CeRuSi (P4/nmm): theory against experiment

Lattice constant c
- calculated, PBEsol: 6.651 Å
- measured: 6.928 Å (polycrystal, X-ray powder diffraction)
- measured: 6.894 Å (diffraction)

Lattice constant a
- calculated, PBEsol: 4.157 Å
- measured: 4.197 Å (diffraction)
- measured: 4.212 Å (polycrystal, X-ray powder diffraction)

Volume
- calculated, r2SCAN: 20.4 Å³/atom
- calculated, PBE: 19.99 Å³/atom
- calculated, MACE-MPA-0 (machine-learned potential): 20.05 Å³/atom
- calculated, PBEsol: 19.16 Å³/atom
- measured: 20.24 Å³/atom (diffraction)

Band gap
- calculated, PBEsol: 0.00 eV
- calculated, r2SCAN: 0.00 eV
- calculated, PBE: 0.00 eV
- measured: 0 eV (a metal, no gap)